Crystal, Space group, Case, measured, Theory, Remark, Result
MgCdSnGeO₆, No. 146, -, -, PBE, -, electron band mass 0.23 m_0
GaAl₂AsSb₂, No. 156, -, -, PBE, -, formation energy -0.23 eV/atom
La₂O₂Se (lanthanum oxyselenide), No. 12, "neutral La vacancy (V_La), (10-10)-oriented, in-plane biaxial strain of +1%, supercell size 30 atoms", -, r2SCAN, -, net spin magnetic moment per cell 1.002 μB; max. atomic spin moment ms 0.273 μB
(001) ε-iron monosilicide surface, No. 198, slab thickness = 8.8 Å, -, r2SCAN, -, max. atomic spin moment ms 2.280 μB
GeSn₂N₄, No. 11, -, -, PBE, -, calculated band gap 0.59 eV
(11-20) Al₂PAs surface, No. 156, slab thickness = 11.8 Å, -, PBEsol, -, VBM depth below vacuum 5.52 eV
tetragonal lead(II) titanate, -, "P incorporated on the O sublattice (P_O) (next to 2 Ti), 16.7% P doping, +2% biaxial strain in the (001) plane", -, PBEsol, -, lattice constant c 4.976 Å; average distance from the dopant site to its 2 nearest neighbors 2.367 Å; relative change in mean atomic volume 23.34 %
(11-20) Sr₂Cl₂BrI surface, No. 160, slab thickness = 7.2 Å, -, PBE+D3, -, calculated band gap 3.66 eV
pyrargyrite silver orthothioantimonite, -, "Pb incorporated on the Sb sublattice (Pb_Sb), on 1 of 4 sublattice sites", -, PBE, doubtful: it includes the strain energy of another functional's geometry, substitution energy 0.03 eV
In₃GaSe₄, -, nanosheet, -, PET-OMat-S+D3(BJ) (machine-learned potential), doubtful: the cell and its end members may not have kept one structure, mixing enthalpy ΔH_mix with respect to InSe and GaSe in the same 2D structure 8.429 meV atom⁻¹
γ-lithium metaborate, -, "Co incorporated on the B sublattice (Co_B), on 1 of 8 sublattice sites", undoped LiBO2 (P21/c): optical gap 7.56 eV (vacuum-UV transmission cutoff), PBEsol0, doubtful, calculated largest eigenvalue gap in the neighborhood of the Fermi level 4.210 eV
SnGe₂SiO₈, No. 59, -, -, SCAN, -, calculated band gap 2.45 eV
Cd₃SSeTe, No. 156, "neutral native Se interstitial (Seᵢ), 24-atom cell, μi = μi(pure element)", -, PET-OMat-S+D3(BJ) (machine-learned potential), -, formation enthalpy 1.27 eV
Hf2ZrTiO8, Pm, -, -, PBEsol, -, average volume per atom 11.0 Å3/atom
ThAgPO, -, "(100) slab, ~8 Å thick, indexed on the ordered crystal's axes, outermost Th replaced by Hf", -, HSE06, -, VBM depth below vacuum 4.27 eV
Fe₂Co₃PtNi₂, No. 160, -, -, revPBE, doubtful: it includes the strain energy of another functional's geometry, formation energy 0.03 eV/atom
TiAl (titanium monoaluminide), No. 187, "(11-20) facet, slab thickness = 7.2 Å", -, PBE, -, surface energy per unit area 1.51 J/m2
CdSnPAs, No. 160, -, -, LDA, -, DOS within ~0.4 eV of EF 0.256 states/eV per atom
TiMoCS, P-6m2, "(11-20) surface, 6.4 Å film", -, PBE, -, surface energy per unit area 1.60 J/m2
Ca₂N (calcium subnitride), No. 166, "(11-20) facet, slab thickness = 9.0 Å", Ca2N (R-3m): work function 3.5 eV (photoemission), PBE, -, work function Φ 2.34 eV
AuTlI₄, No. 14, "nanosheet, 2-layer-thick film", -, PBEsol, -, calculated min. direct gap 0.380 eV
Ga3N2As, I-4m2, "(100) surface, 5.3 Å film", -, PBE, -, surface energy per unit area 0.87 J/m2
In₂Al₂P₃As, No. 25, "Ge incorporated on the Al sublattice (Ge_Al) (next to 4 P), on 1 of 8 sublattice sites", -, AM05, doubtful: it includes the strain energy of another functional's geometry, substitution energy 1.81 eV
Zr2Ti3N5, R-3m, "Ta substituting for Zr, 1 in 8", -, PET-MAD-S 1.6 (machine-learned potential), -, substitution energy 1.72 eV